Simulation summary

| crystal | symmetry | system | measured | theory | remark | result |
|---|---|---|---|---|---|---|
| LiTaTe2 | P63/mmc | - | - | DFT-r2SCAN | - | calculated electronic band gap 0.69 eV |
| Rb2ReF6 | No. 164 | at the lattice parameters of K2ReF6 | - | DFT-PBEsol | - | net magnetic moment μ 0.33 Bohr magnetons per atom |
| Ti2Pt2In | No. 127 | - | - | PET-OMat-S (machine-learned potential) | without LO-TO splitting | highest phonon wavenumber at q = 0 (without LO–TO splitting) 270 cm-1 |
| InAl7N2P6 | No. 25 | - | - | DFT-PBEsol | - | ΔHf -0.50 eV/atom |
| chalcostibite CuSbS2 | No. 62 | at a pressure of 3 GPa | CuSbS2 (Pnma) at ambient pressure: volume 20.70 Å³/atom (diffraction) | DFT-PBEsol | - | volume 19.2 Å³/atom |
| In6AsS4 | No. 63 | - | - | SevenNet-l3i5 (machine-learned potential) | - | ΔHf -0.36 eV/atom |
| Ru2PO5 | No. 141 | - | - | WC | - | density of electronic states g(E) within roughly 0.4 eV on either side of the Fermi level 0.200 states/eV per atom |
| Ti3NbAl8 | No. 8 | +2% strain applied along the [010] axis | - | DFT-r2SCAN | - | calculated electronic band gap 0.00 eV |